| Compound | Space group | System | Theory | Remark | Result | measured |
|---|---|---|---|---|---|---|
| Al₃Ga₃P₂As₄ | #8 | - | DFT (PBEsol) | - | direction-averaged hole mass mh (harmonic mean) 0.192 mₑ | - |
| ScTaP₂ | #194 | - | DFT (PBEsol) | - | mean atomic volume 17 A^3/atom | - |
| Ru4Pt2NiAl7 | P4mm | at 2 GPa | r2SCAN meta-GGA | - | mean atomic volume 13 A^3/atom | - |
| LiNbO₃ | #99 | - | MACE-MPA-0 (machine-learned potential) | - | E_f -2.6 eV/atom | LiNbO3 (hexagonal, R3c): formation enthalpy = -1365.2 kJ/mol, or -2.8299 eV/atom (298 K) |
| Ir2Pd | I4/mmm | +1.6% biaxial strain in the (001) plane, other dimensions held | DFT (PBEsol) | - | min. optical phonon freq. at Γ (imag. as negative) 119.1 cm-1 | - |
| Ir₂CoNi₅Si₈ | #6 | P = 1.5 GPa | DFT (PBE) | - | density of states N(E) averaged over approximately EF ± 0.4 eV 0.322 states/eV per atom | - |
| BaSrTi₂O₆ | #107 | +3% shear deformation between [001] and [100] | DFT (PBE) | - | average nearest-neighbor distance 2.041 Å; shortest Sr–neighbor distance in the first coordination shell 2.677 Å; distance from Sr to its farthest first-shell neighbor 3.083 Å | - |
| Pb₂ZnS₃ | #156 | - | DFT (PBE) | - | ρ 5.409 g/cm3; average nearest-neighbor distance 2.583 Å; lattice constant a 4.000 Å; c lattice constant 12.76 Å; mean bond length between the Pb site and its 4 nearest neighbours 2.895 Å | - |
| B2 FeCo | Pm-3m | - | PET-OMat-S (machine-learned potential) | - | mean atomic volume 11 A^3/atom | volume = 11.66 Å³/atom (diffraction) |
| HfZrTi₂O₈ | #35 | - | DFT (PBE) | doubtful | conduction-band effective mass 3.48 mₑ | - |
| ordered W₀.₅Mo₀.₅Te₂ | - | two-dimensional crystal, biaxial strain ε∥ = +2.4% | GLLB-SC | - | calculated bandgap 1.2 eV | - |
| Fe₂Co₃Ni₃ | #47 | - | EAM (force field) | - | min. optical phonon freq. at Γ (imag. as negative) 146.7 cm-1 | - |